Q: What does r2SCAN give for TiC in P6_3mc, No. 186?
A: The theoretical E_g is 0.0 eV.

Task: estimate the HSE06 result for Sc8AlGaN10 in R-3m.
Answer: theoretical E_g 1.1 eV

Task: estimate the PBE0@PBE result for RbNaMg2F6 in P4/mmm.
Answer: theoretical E_g 9.7 eV

Task: estimate the PBEsol result for Pb4SnTe5 in I4/mmm, No. 139.
Answer: theoretical E_g 0.4 eV
In the lab, Pb0.8Sn0.2Te (alloy, Fm-3m) shows a band gap of 0.21 eV (300 K, p-type, electrolyte contact, near-surface region, capacitance-voltage extrapolation).

Q: What does HSE06 give for Cu2ZnO4 in I4_1/amd, No. 141?
A: The theoretical E_g is 2.3 eV.

Task: estimate the mBJ result for Sr2ZnWO6 in P21/c.
Answer: theoretical E_g 4.1 eV

Q: What does PBEsol give for In2AlNSb2 in P3m1, No. 156 (at 2 GPa)?
A: The theoretical E_g is 0.0 eV.

Q: What does PBEsol give for InAl5N6 in Cm, No. 8?
A: The theoretical E_g is 2.5 eV.

Q: What does HSE03 give for LiHV2O6 in R3, No. 146?
A: The theoretical E_g is 3.2 eV.

Task: estimate the LDA result for CrTiCN in Pmmm, No. 47 (+4.5% shear strain between [010] and [001]).
Answer: theoretical E_g 0.0 eV

Task: estimate the PBEsol result for zircon-type ZrSiO4 (-0.75% biaxial strain in the (001) plane).
Answer: theoretical E_g 4.8 eV
In experiments on unstrained ZrSiO4 (body-centred tetragonal, I41/amd), the band gap is 6.5 eV (approximate experimental value).

Q: What does r2SCAN give for 6H-SiC in P63mc (started as P63mc)?
A: The theoretical E_g is 2.4 eV.
When it is measured, the band gap is 3.0 eV (6H, indirect).

Task: estimate the r2SCAN result for Hf2ZrTiN4 in C2/m (+1.5% shear strain between [001] and [010]).
Answer: theoretical E_g 0.0 eV

Task: estimate the PBEsol result for cuprite Cu2O (+4.5% uniaxial strain along [110], other dimensions held).
Answer: theoretical E_g 0.4 eV
In experiments on unstrained Cu2O (Pn-3m), the band gap is 2.17 eV (300 K, direct).

Q: What does optB88-vdW give for CoCuInSb in Pmn2_1, No. 31 (+2.4% biaxial strain in the (001) plane, other dimensions held)?
A: The theoretical E_g is 0.0 eV.

Q: What does HSE06 give for IrO2 in P42/mnm?
A: The theoretical E_g is 0.0 eV.
When it is measured, the band gap is 0 eV (rutile, metallic, no gap).

Task: estimate the mBJ result for W3MoS2Se6 in Pm.
Answer: theoretical E_g 1.0 eV

Q: What does LDA give for Fe6GaBi in P-6m2, No. 187?
A: The theoretical E_g is 0.0 eV.

Q: What does r2SCAN give for ScPb2NbO6 in Amm2, No. 38 (-4.5% biaxial strain in the (100) plane)?
A: The theoretical E_g is 2.9 eV.
Experimentally, unstrained ScPb2NbO6 (alloy, Pm-3m) has a band gap of 3.2 eV (optical absorption edge).

Task: estimate the HSE06 result for GeBi2Te4 in R-3m (-3% biaxial strain in the (0001) plane).
Answer: theoretical E_g 0.9 eV
Experimentally, unstrained GeBi2Te4 (R-3m) has a band gap of 0.2 eV.

Task: estimate the HSE06@PBE result for tetragonal HfO2 (at 3 GPa).
Answer: theoretical E_g 6.4 eV
Measurements on HfO2 (phase not stated) at ambient pressure find a band gap of 5.5 eV (bulk).

Task: estimate the LDA result for FeRhNi2 in Pmm2 (on the lattice of FeCoNi2).
Answer: theoretical E_g 0.0 eV

Task: estimate the PBE result for Sr2HfSnO6 in P4/mmm, No. 123 (at 4 GPa).
Answer: theoretical E_g 2.4 eV

Task: estimate the PBE result for InCo3BiS2 in R-3m, No. 166 (+3% biaxial strain in the (0001) plane).
Answer: theoretical E_g 0.0 eV

Task: estimate the LDA result for Ga7CCl12 in R-3 (at 2 GPa).
Answer: theoretical E_g 0.0 eV

Q: What does PBE give for an ultrathin sheet of Mo2SSe3?
A: The theoretical E_g is 1.5 eV.

Task: estimate the PBEsol0 result for rock-salt BaTe in Fm-3m, No. 225.
Answer: theoretical E_g 2.7 eV

Q: What does PBE give for MoRu3 in P6_3/mmc, No. 194?
A: The theoretical E_g is 0.0 eV.

Q: What does PBEsol+D3(BJ) give for Al4P3As in Amm2?
A: The theoretical E_g is 1.1 eV.

Task: estimate the PBEsol result for SnGeSb2Te5 in Cm (+1% uniaxial strain along [001]).
Answer: theoretical E_g 0.0 eV

Task: estimate the PBEsol result for Ti3Ni3Al2 in Pm, No. 6 (+2% biaxial strain in the (001) plane).
Answer: theoretical E_g 0.0 eV

Task: estimate the PBE result for BiInH6 in P4/mmm, No. 123 (P4/mmm order with 33% unlike pairs).
Answer: theoretical E_g 0.0 eV